DFT results

DFT-LDA predicts that CsCl-type KI (biaxially strained by +2.4% in the (110) plane, cell otherwise fixed) has a mean electron effective mass of 0.28 m_e. Measurements on unstrained KI (phase not stated) find an electron mass of 0.536 m_e (polaron mass, at 5 K or lower, cyclotron resonance). DFT (PBE) gives orthorhombic C2 Pt1 Si2 Sn1 in Imm2, orthorhombic ([100] axis strained uniaxially by -1%) a longest distance from Pt to its first shell of neighbours of 2.385 Å and a mean transverse strain of 0.160 %. DFT (PBEsol) gives hexagonal Co2 Fe1 in P-6m2, hexagonal (remark: doubtful: the run may have ended in a false, metastable or unconverged electronic or spin state) a lattice constant a of 2.442 Å, a lattice constant c of 12.02 Å, a density of 9.296 g/cm³, a mean distance to the nearest neighbour of 2.438 Å, a shortest distance from Co to its first shell of neighbours of 2.435 Å and a longest distance from Co to its first shell of neighbours of 2.468 Å. r2SCAN meta-GGA gives Co3Zn2O8 in P63mc (-1% biaxial strain in the (0001) plane) a volume of 9.7 Å³/atom. DFT-LDA predicts that fluorite TiO2 has a volume of 8.9 Å³/atom. In experiments on TiO2 (P42/mnm), the volume is 10.38 Å³/atom (diffraction). PET-MAD-S 1.6 (machine-learned potential) predicts that m-ZrO2 has a volume of 11.8 Å³/atom. When it is measured, the volume is 11.73 Å³/atom (298 K, diffraction). EAM (force field) predicts that AuBe5-type ZrNi5 in F-43m, cubic ((111) biaxial strain, ε = -1.2%) has an energy relative to the unstrained cell of 2.939 meV/atom and a mean in-plane stress, positive in tension of -3.361 GPa. DFT-LDA gives L10 PdZn a density of states within about 0.2 eV of the Fermi level of 0.204 states/eV per atom and a mean Fermi velocity of 11.69 10⁵ m/s. DFT-LDA predicts that tetragonal As1 Ga1 In1 P1 in P-4m2, tetragonal (biaxially strained by +1.5% in the (001) plane, cell otherwise fixed) has a computed band gap of 0.17 eV. DFT (PBE) predicts that orthorhombic Ag1 Au2 Cu1 Sn2 in Immm, orthorhombic ([001] axis strained uniaxially by +0.75%) has a lattice constant a of 4.027 Å, a lattice constant b of 4.274 Å, a lattice constant c of 13.88 Å, a density of 11.15 g/cm³, a mean distance to the nearest neighbour of 2.785 Å and a shortest distance from Sn to its first shell of neighbours of 2.792 Å. GFN1-xTB (tight binding) gives orthorhombic ordered Sn0.375Si0.125Ge0.5 in Amm2, orthorhombic ([001] axis strained uniaxially by +0.8%) a volume of 26.1 Å³/atom. DFT-LDA gives Pb3S2Te in Cmmm a density of 8.131 g/cm³, a mean distance to the nearest neighbour of 2.963 Å, a lattice constant a of 6.054 Å, a lattice constant b of 18.10 Å and a lattice constant c of 6.063 Å. DFT (PBE) gives K4PtNiH4 in P4/mmm (-1% uniaxial strain along [110]) an energy relative to the unstrained cell of 0.228 meV/atom and a uniaxial stress, positive in tension of -0.358 GPa. PBE0@PBE predicts that monoclinic ordered Mg0.25Zn0.75O in Cc, monoclinic has a computed band gap of 3.76 eV. When Mg0.25Zn0.75O (alloy, P63mc) is measured, the band gap is 3.83 eV (film, optical absorption). DFT (PBE) gives tetragonal Al1 O6 Sr2 Ta1 in P4/mmm, tetragonal ((001) biaxial strain, ε = +1.5%) an energy relative to the unstrained cell of 5.983 meV/atom and a mean in-plane stress, positive in tension of 5.175 GPa. TPSS gives Zr2CS MAX phase in P63/mmc (remark: doubtful: it includes the strain energy of another functional's geometry) a formation energy of -1.52 eV/atom. DFT (PBE) predicts that tetragonal As2 Ba1 Cu1 Ir1 in I-4m2, tetragonal has a density of 8.229 g/cm³, a mean distance to the nearest neighbour of 2.675 Å, a lattice constant a of 4.218 Å and a mean distance from the Ir site to its 4 nearest neighbours of 2.475 Å. MACE-MPA-0 (machine-learned potential) predicts that trigonal Bi3 S1 Te2 in P-3m1, trigonal (remark: doubtful: it includes the strain energy of another functional's geometry) has a formation energy of -0.20 eV/atom. DFT (PBE) predicts that InBP2 in R3m (+2.4% biaxial strain in the (0001) plane) (remark: doubtful: the gap is so narrow that the bands may be crossed or inverted) has a computed smallest direct gap of 0.176 eV. revPBE predicts that rhombohedral Cu1 Sn1 in R-3m, rhombohedral has a density of states within about 0.2 eV of the Fermi level of 0.370 states/eV per atom and a mean Fermi velocity of 11.93 10⁵ m/s. DFT (PBE) predicts that antifluorite K2ReBr6 in Fm-3m, cubic (remark: not the ground state) has a largest spin moment on one atom of 2.350 μB. TPSS predicts that RbZn4As3 in P4/mmm (+1.6% uniaxial strain along [110]) has a volume of 22.1 Å³/atom. Measurements on unstrained RbZn4As3 (P4/mmm) find a volume of 22.52 Å³/atom (200 K, diffraction). vdW-DF-cx predicts that rhombohedral Al1 O3 Y1 in R32, rhombohedral (remark: doubtful) has a hole mass (harmonic mean over directions) of 1.742 m_e. AM05 gives rocksalt VC a bulk modulus of 327 GPa.